Simulation summary

CdGeI4 in Pm, sheet, 3 layers by r2SCAN+rVV10 → calculated minimum direct energy gap 2.594 eV
wurtzite CdS, (10-10) slab, 14.3 Å thick by PBE0@PBE → calculated minimum direct energy gap 3.005 eV [measured: bulk CdS (P63mc): band gap 2.42 eV]
CsO2Sb in C2/c, monoclinic, (001) slab, 7.1 Å thick by HSE06@PBE → calculated minimum direct energy gap 3.592 eV
γ-F2Sn in P41212, tetragonal by GLLB-SC → calculated minimum direct energy gap 5.683 eV
AlIn4P3Sb2 in R3m, rhombohedral, (010) slab, 8.6 Å thick by PBE → calculated minimum direct energy gap 1.191 eV
Cs2I6Zr in Fm-3m, cubic, (111) slab, 6.7 Å thick by HSE06@PBE → calculated minimum direct energy gap 3.295 eV
AsB in P-6m2, hexagonal, ultrathin sheet, number of layers: 2 by HSE06@PBE (remark: doubtful: the k-mesh, or the interpolation on it, may be too coarse) → calculated minimum direct energy gap 0.961 eV [measured: bulk AsB (zinc blende, F-43m): smallest direct gap 4.12 eV (300 K, spectroscopic ellipsometry)]
CdHgS2 in Pmn21, (100) surface, 4.2 Å film by r2SCAN → calculated minimum direct energy gap 2.206 eV
SnGeSe2 in P21/m, sheet, 1 layer by PBE0@PBE → calculated minimum direct energy gap 2.217 eV
CdHgSe3Zn in P3m1, trigonal by HSE06 → calculated minimum direct energy gap 0.971 eV
InTe in P-6m2 by HSE06@PBE → calculated minimum direct energy gap 0.872 eV [measured: InTe (I4/mcm): band gap 0.22 eV (polycrystal, optical absorption)]
GeSi5 in Imm2, (100) surface, 5.8 Å film, hydrogen-capped by HSE06 → calculated minimum direct energy gap 2.224 eV
AlIn4P5 in R3m, rhombohedral, (11-20) slab, 6.2 Å thick by PBE → calculated minimum direct energy gap 0.852 eV [measured: Al0.2In0.8P (P63mc): band gap 1.8 eV (nanostructure, 300 K, broad cathodoluminescence peak assigned to the shell)]
Ba2Bi2O2Se3 in C2/m, monoclinic, (010) slab, 4.2 Å thick by PBEsol → calculated minimum direct energy gap 2.351 eV
GaIn4P5 in R3m, rhombohedral, (11-20) slab, 8.3 Å thick by HSE06 → calculated minimum direct energy gap 1.991 eV [measured: bulk Ga0.2In0.8P (alloy, F-43m): band gap 1.54 eV (single crystal, 300 K, direct, absorption)]
MoS4W in C2/m, monoclinic, ultrathin sheet, number of layers: 2 by HSE06@PBE → calculated minimum direct energy gap 2.166 eV [measured: bulk Mo0.5W0.5S2 (alloy, P63/mmc): smallest direct gap 1.86 eV (300 K, A exciton transition energy, exciton binding not added)]
Al3AsP2 in Imm2, orthorhombic by HSE06@PBE → calculated minimum direct energy gap 2.282 eV
cubic ITl, (110) slab, 8.9 Å thick by HSE06@PBE → calculated minimum direct energy gap 2.614 eV [measured: bulk ITl (Cmcm): band gap 2.8 eV]
GaInSeTe in R3m, rhombohedral by r2SCAN → calculated minimum direct energy gap 0.931 eV
CNa in I41/acd, tetragonal, (110) slab, 7.1 Å thick by PBE → calculated minimum direct energy gap 3.393 eV
O4SiTi in Cmmm, orthorhombic, (010) slab, 6.2 Å thick by LDA → calculated minimum direct energy gap 1.411 eV
Al2O3 in R-3, rhombohedral, (11-20) slab, 9.7 Å thick by MS2 → calculated minimum direct energy gap 4.018 eV [measured: bulk Al2O3 (R-3c): band gap 8.8 eV]
Mg2S3Sn in P-3m1, trigonal, (10-10) slab, 13.1 Å thick by HSE06@PBE → calculated minimum direct energy gap 1.658 eV
LiS2Sc in R-3m, rhombohedral by HSE06 → calculated minimum direct energy gap 3.660 eV
GaAl2Sb3 in P3m1, (11-20) surface, 4.3 Å film by PBEsol → calculated minimum direct energy gap 1.343 eV
GeSb2Se2Te2 in R3m, rhombohedral, ultrathin sheet, number of layers: 2 by MS2 (remark: doubtful: the gap is so narrow that the bands may be crossed or inverted) → calculated minimum direct energy gap 0.195 eV
Sn3ZnO4 in Pmm2, sheet, 2 layers by LDA → calculated minimum direct energy gap 1.810 eV
Al3InP4 in P3m1, trigonal by HSE06@PBE → calculated minimum direct energy gap 2.418 eV
geikielite (MgO3Ti), (0001) slab, 4.6 Å thick by LDA → calculated minimum direct energy gap 3.359 eV [measured: bulk MgO3Ti (R-3): band gap 3.7 eV (298 K)]
1T-Se2Sn in P-3m1, trigonal, ultrathin sheet, 1L by HSE06@PBE → calculated minimum direct energy gap 1.811 eV [measured: bulk Se2Sn (CdI2 type, P-3m1): smallest direct gap 1.97 eV (single crystal, 77 K, allowed direct transitions, optical absorption edge)]
K3P in P63/mmc, (0001) surface, 20.3 Å film by PW91 → calculated minimum direct energy gap 0.355 eV
CuLaOSe in P4/nmm, tetragonal, (100) slab, 4.1 Å thick by rVV10 → calculated minimum direct energy gap 0.917 eV [measured: bulk CuLaOSe (P4/nmm): band gap 2.8 eV (powder, diffuse reflectance absorption edge)]